Task: estimate the r2SCAN+rVV10 result for Sb4As2Se3 [C2/m].
Answer: volumetric mass density 5.83 g/cm³, E_hull (compound itself excluded from the hull) 76 meV/atom, cohesive energy of the solid 2.91 eV per atom and N(E_F) 0.04 per eV per atom

Task: estimate the r²SCAN result for TaHfN₃ [I4/m] (without spin polarization).
Answer: cell volume per atom 13.8 A^3/atom

Task: estimate the r2SCAN+rVV10 result for YLaSe₃(011) surface [Cmcm].
Answer: surface energy γ 0.67 J/m²

Q: What does GGA-PBEsol give for Ca₂LiSi₃ [P6/mmm]?
A: The shear modulus is 40 GPa and the Young's modulus E is 96 GPa.

Q: What does r²SCAN give for a neutral O-site vacancy in wolframite-type gallium orthotantalate?
A: The net magnetic moment of the vacancy supercell relative to the pristine supercell is 0.00 μ_B.

Task: estimate the r²SCAN result for AgCa₂N(001) surface [Cmcm] (remark: on (001), with the saddle 0.40 eV below the gas).
Answer: NH₃ dissociation barrier starting from the gas-phase molecule at the r2SCAN level 0.00 eV

Task: estimate the r²SCAN result for Co₄LaKGe₂As₂ [P4/mmm].
Answer: ΔE_f -0.43 eV per atom

Q: What does r²SCAN give for Al₂Ga₄Cu₆Hf(010) surface [Immm] (remark: on the HfGa4 side of (010), with the saddle 0.17 eV below the gas)?
A: The NH₃ dissociation barrier starting from the gas-phase molecule at the r2SCAN level is 0.00 eV.

Task: estimate the r²SCAN result for ZrInAgSe₂S₂ [Imma].
Answer: calculated band-gap energy 0.56 eV

Q: What does r²SCAN give for Sr2Zr2V2O11 [R32]?
A: The shear modulus is 32 GPa and the Young's modulus E is 86 GPa.

Q: What does r²SCAN give for Be2TiO4 [R-3]?
A: The calculated band-gap energy is 4.23 eV.

Task: estimate the r²SCAN result for the (101) surface of CdIn3GeN5 [P21].
Answer: surface energy γ 1.38 J/m²

Q: What does r²SCAN give for Ag₃S₂O₇ [P1̄]?
A: The ΔE_f is -0.98 eV per atom.

Task: estimate the r²SCAN result for Ge3As4O12 [I-43d].
Answer: volumetric mass density 4.07 g/cm³ and cohesive energy of the solid 4.50 eV per atom

Task: estimate the r²SCAN result for Al₂Co₃Fe [P4/mmm].
Answer: volumetric mass density 6.95 g/cm³, E_hull (compound itself excluded from the hull) 22 meV/atom, cohesive energy of the solid 4.76 eV per atom and N(E_F) 0.22 per eV per atom

Q: What does r²SCAN give for Mg₃BN₃ (magnesium boronitride) [P4/mmm]?
A: The magnetization M is 0.00 μB/atom.

Q: What does r2SCAN+rVV10 give for the (0001) surface of Cs2B4C5N3 [R-3m]?
A: The electron work function is 2.42 eV.

Task: estimate the r²SCAN result for Co₄Ca₇Na₅N₁₂ [Pm].
Answer: volumetric mass density 3.18 g/cm³, E_hull (compound itself excluded from the hull) 33 meV/atom and cohesive energy of the solid 3.97 eV per atom

Task: estimate the r2SCAN+rVV10, against HSE06's band edges result for Al on Si's site in Mg2SnSiP4 [Pc].
Answer: donor ionization energy 2.26 eV, Al acceptor binding energy measured from the VBM 0.25 eV and energy separation between the deepest defect level and the nearest band edge 0.25 eV

Task: estimate the r²SCAN result for W₄Th₃N₁₂ [R3].
Answer: volumetric mass density 10.55 g/cm³ and cohesive energy of the solid 6.69 eV per atom

Q: What does r²SCAN give for a neutral Sc-site vacancy in Co₈Hf₆Sc₃ [I4/mmm]?
A: The net magnetic moment of the vacancy supercell relative to the pristine supercell is -2.56 μ_B.

Q: What does HSE give for WO₃ (tungstic oxide) [Pnma]?
A: The ΔE_f is -2.04 eV per atom.
Experimentally, WO3 (P21/c) has a formation enthalpy of -842.9 kJ/mol.

Task: estimate the r²SCAN result for Cr5S9 [R-3m].
Answer: volumetric mass density 3.68 g/cm³, E_hull (compound itself excluded from the hull) 83 meV/atom, cohesive energy of the solid 3.99 eV per atom and N(E_F) 0.41 per eV per atom

Q: What does r²SCAN give for Fe₁₄MnGe [Cmmm]?
A: The cell volume per atom is 11.9 A^3/atom.

Task: estimate the HSE result for Ge4Se7F2 [C2221].
Answer: calculated band-gap energy 2.58 eV

Task: estimate the G0W0@r2SCAN result for AcLaN₂ [Pna2₁].
Answer: quasi-particle gap from single-shot GW 1.58 eV

Task: estimate the r²SCAN result for AlMn₂La₂Na₂O₁₀ [I4/mmm] (remark: the magnetic order is undecided).
Answer: magnetization M 0.36 μB/atom

Q: What does r²SCAN give for TlMo₄B₄ [Immm]?
A: The volumetric mass density is 9.61 g/cm³, the E_hull (compound itself excluded from the hull) is 104 meV/atom, the cohesive energy of the solid is 5.85 eV per atom and the N(E_F) is 0.37 per eV per atom.

Q: What does r²SCAN give for CuPd₃La₄(111) surface [Pmm2]?
A: The surface energy γ is 0.86 J/m².

Task: estimate the a learned potential, on slabs that it relaxed and DFT didn't result for Cu₃O₄ [P4/mnc].
Answer: average surface energy of the equilibrium crystal shape from slabs relaxed with a machine-learned potential rather than DFT 0.94 J/m², area fraction of the dominant facet family in the Wulff shape (MLIP-relaxed slabs, no DFT relaxation) 52 %, equilibrium crystal shape (ECS) flatness (slabs relaxed by ML potential, not DFT) 1, Wulff shape elongation (MLIP-relaxed slabs, no DFT relaxation) 1.25 and sphericity Ψ of the Wulff construction from slabs optimized with a machine-learned interatomic potential and not with DFT 0.91

Q: What does r²SCAN give for Sn₃Ir [Cmce]?
A: The cell volume per atom is 21.9 A^3/atom.

Task: estimate the r²SCAN result for Zr₃Sr₂N₅ [P2₁/m].
Answer: volumetric mass density 6.11 g/cm³, E_hull (compound itself excluded from the hull) 28 meV/atom, cohesive energy of the solid 6.08 eV per atom and N(E_F) 0.17 per eV per atom